First-principles data

| compound | symmetry | system | functional | remark | result | expt. |
|---|---|---|---|---|---|---|
| Mg3WN4 | Pmn21 | - | AMSET without the carriers' screening of phonons (r²SCAN's bands fitted to HSE06's, with spin-orbit coupling) | - | mobility of holes at 900 K by AMSET 1 cm²/(V s); peak power factor with holes at 900 K by AMSET 4.3 μW/(cm K²); Seebeck coefficient with 10¹⁹ holes per cm³ at 900 K by AMSET 630 μV/K; peak figure of merit with holes at 900 K for an assumed lattice 0.36; mobility of holes at 900 K by AMSET along the second-best axis 0.0 cm²/(V s); rate at which polar phonons scatter holes in the pure crystal at 900 K 503.5 per ps | - |
| LaCoPO | P4/nmm | - | r²SCAN | the magnetic order is undecided | largest atomic moment 0.63 μB; magnetisation 0.10 T; size of the spin polarisation at Fermi level 35 %; lead of parallel spins over the best other order 0.0 meV per magnetic atom | ordered moment 0.295 μB (powder, for Co, dc magnetisation in the ferromagnetic phase), saturation moment per atom 0.07375 μB (layered RMXO-type oxide, powder, dc magnetization) |
| Mg2CdS3 | P-3m1 | - | r²SCANh | - | calculated least direct gap 3.57 eV; calculated band gap with spin-orbit coupling 2.87 eV; density 3.85 g/cm³; energy above competing phases 44 meV/atom | - |
| CdZn4Se4S | Imm2 | - | ensemble Monte Carlo (on r²SCAN's valleys corrected by HSE06) | - | mean velocity of electrons over their first 50 nm at 20 kV/cm 1.01 10⁷ cm/s; drift velocity of electrons at 20 kV/cm 1.344 10⁷ cm/s | - |
| BiCuP2Se6 | P-31c | - | r²SCAN+rVV10 | - | density 5.45 g/cm³; energy above competing phases 18 meV/atom; cohesive energy 3.21 eV/atom | - |
| NbW | Cmmm | - | r²SCAN | - | shear modulus 77 GPa; Young's modulus 208 GPa | - |
| CaCoF6 | R-3 | - | r²SCAN+U+rVV10 | - | density 3.52 g/cm³; energy above competing phases -38 meV/atom | - |
| Cs3Er5P6S24 | Cc | - | HSEsol | - | energy of formation -1.23 eV per atom | - |
| ordered Bi2Te2.5S0.5 | Cm | - | r²SCAN+rVV10 | - | bulk modulus 29 GPa | - |
| Pd5Te2 | C2/m | - | r²SCAN | - | ratio of the second-greatest to the greatest of the three principal plasma energies 0.94; share of sunlight that a flat surface absorbs 40 %; transmittance of daylight through a film 10 nm thick 33 %; plasmonic quality −ε1/ε2 at 633 nm 0.22; reflectance at 633 nm 53 %; contrast of the reflectance between polarisations at 633 nm 13 points | - |
| CuMg2GaS4 | I-42m | - | B3LYP, of the electrons alone, at long wavelengths | - | birefringence 0.066; refractive index 2.183 | - |
| LaMoO3 | Pnma | temperature: 300, grain: 20 | r²SCAN+U | without scattering by spins | lattice thermal conductivity in its best direction at 300 K by the Boltzmann equation in r2SCAN+U 5.44 W/(m K); mean lattice thermal conductivity with one isotope of each element at 300 K by the Boltzmann equation in r2SCAN+U 5.33 W/(m K); lattice thermal conductivity along a at 300 K by the Boltzmann equation in r2SCAN+U 5.32 W/(m K); lattice thermal conductivity along b at 300 K by the Boltzmann equation in r2SCAN+U 5.08 W/(m K); lattice thermal conductivity along c at 300 K by the Boltzmann equation in r2SCAN+U 5.44 W/(m K) | - |
| Ru2Si | Pnma | (210) surface | r²SCAN+rVV10 | - | surface energy 2.61 J/m² | - |
| Cu2BeSiTe4 | I-42m | - | strained cells' levels (r²SCAN, without spin-orbit coupling) | - | holes' deformation potential 2.1 eV | - |
| Ho4BBr5 | C2/m | - | r²SCAN | - | resistivity at 300 K 98.6 μΩ cm | - |
| chalcopyrite copper gallium ditelluride | - | temperature: 600, bands: hse06, carriers: holes, doping: 19 | r²SCAN's bands fitted to HSE06's (without spin-orbit coupling) | - | band gap of the bands used, in HSE06 1.33 eV | - |
| iron tetrapolyvanadate | P21/c | - | r²SCAN+U | - | density 3.10 g/cm³; energy above competing phases -15 meV/atom | Fe2V4O13 (phase not stated): density 3.12 g/cm³ (crystalline phase) |
| Ba3Co(CN)3 | P63/m | (0001)-oriented surface, no spin | r²SCAN | - | surface energy 0.60 J/m² | - |
| Sc2GaSi | P21/m | - | r²SCAN | - | volume 19.0 Å³ per atom | - |
| Zr2N2S | P63/mmc | - | r²SCANh | - | net moment 0.00 μB per atom | - |
| sulvanite-type copper tantalum selenide | - | - | HSE06 | - | volume 23.8 Å³ per atom | - |
| tantalum diantimonide | C2/m | - | phonons alone in PBEsol, at 300 K | - | mean free path of electrons at 300 K 21.1 nm | - |
| Ba6CeO8 | Fm-3m | - | r²SCAN | - | volume 21.7 Å³ per atom | - |
| LuIrSn | P-62m | gap: HSE06, wavelength: 193, period: 100, width: 30, height: 150 | Meep, on r²SCAN | - | wire-grid extinction ratio at 193 nm 19.2 dB; wire-grid transmittance at 193 nm 30 % | - |